{"compound": "SrPbFeBiO₆", "space_group": "F4̄3m, cubic", "method": "OFR2", "remark": "not the ground state", "E_form [eV per atom]": -1.54}
{"compound": "ThCr2Si2-type BaRh₂As₂", "method": "r²SCAN+D3(BJ)+SOC", "E_form [eV per atom]": -0.94}
{"compound": "MgGa₂O₄ (magnesium gallate)", "space_group": "Cmcm, orthorhombic", "method": "rVV10", "remark": "doubtful: it includes the strain energy of another functional's geometry", "E_form [eV per atom]": -2.17}
{"compound": "GeI₂ (germanium diiodide)", "space_group": "R3̄m, rhombohedral", "method": "r²SCAN+rVV10", "E_form [eV per atom]": -0.57, "experimental value": "GeI2 (P-3m1): formation enthalpy -77.83 kJ/mol (powder, 298 K, solution calorimetry)"}
{"compound": "CuNiO₂", "space_group": "Pmmm, orthorhombic", "method": "N12", "E_form [eV per atom]": -0.50}
{"compound": "LaAg₂Zn", "space_group": "R3̄m, rhombohedral", "method": "rev-vdW-DF2", "E_form [eV per atom]": -0.25}
{"compound": "Ni₂C", "space_group": "P6̄2m, hexagonal", "method": "r2SCAN", "E_form [eV per atom]": 0.35}
{"compound": "KCd₂InTe₂Se₂", "space_group": "Fmm2, orthorhombic", "method": "HSE06", "E_form [eV per atom]": -0.73}
{"compound": "Li₂CdGeSe₂Te₂", "space_group": "C2, monoclinic", "method": "r2SCAN", "E_form [eV per atom]": -0.74}
{"compound": "V₂Al₃", "space_group": "C2/m, monoclinic", "method": "r²SCAN+SOC", "E_form [eV per atom]": -0.28}
{"compound": "Mg₄TaO₅", "space_group": "I4/m, tetragonal", "method": "PBEsol", "E_form [eV per atom]": -2.21}
{"compound": "Mo₂Ru₃Ni", "space_group": "P6̄m2, hexagonal", "method": "HSE06", "E_form [eV per atom]": 0.10}
{"compound": "Sc3BiSe4Te2", "space_group": "Cm", "method": "r²SCAN+rVV10", "E_form [eV per atom]": -1.42}
{"compound": "Be₃HgS₃Se", "space_group": "R3m, rhombohedral", "method": "r²SCAN+SOC", "remark": "doubtful: it includes the strain energy of another functional's geometry", "E_form [eV per atom]": -0.82}
{"compound": "Hf₃SiC", "space_group": "Pm3̄m, cubic", "method": "OFR2", "E_form [eV per atom]": -0.42}
{"compound": "ordered GaP₀.₂₅As₀.₇₅", "space_group": "I4̄2m, tetragonal", "method": "PET-OMAD-S (machine-learned potential)", "E_form [eV per atom]": -0.33}
{"compound": "Ba₂HgO₂Br₂", "space_group": "C2/m, monoclinic", "method": "SevenNet-l3i5+D3(BJ) (machine-learned potential)", "E_form [eV per atom]": -2.11}
{"compound": "Y₃PdGa₂", "space_group": "P4/mmm, tetragonal", "method": "LDA", "remark": "doubtful: it includes the strain energy of another functional's geometry", "E_form [eV per atom]": -0.71}
{"compound": "Mo2O2IBr3", "space_group": "P1", "method": "TM", "remark": "doubtful: it includes the strain energy of another functional's geometry", "E_form [eV per atom]": -1.11}
{"compound": "SnPbGeCSi₈", "space_group": "P1, triclinic", "method": "LAK", "remark": "doubtful: it includes the strain energy of another functional's geometry", "E_form [eV per atom]": 0.30}
{"compound": "TaPtAl", "space_group": "F4̄3m, cubic", "method": "MS2", "E_form [eV per atom]": -0.62}
{"compound": "CuAu-type MnRh", "method": "PBEsol", "E_form [eV per atom]": -0.08}
{"compound": "Sr4GeTe5", "space_group": "I4/mmm", "method": "r2SCAN", "E_form [eV per atom]": -1.57}
{"compound": "B₃PAsSb", "space_group": "Cm, monoclinic", "method": "r2SCAN", "E_form [eV per atom]": -0.03}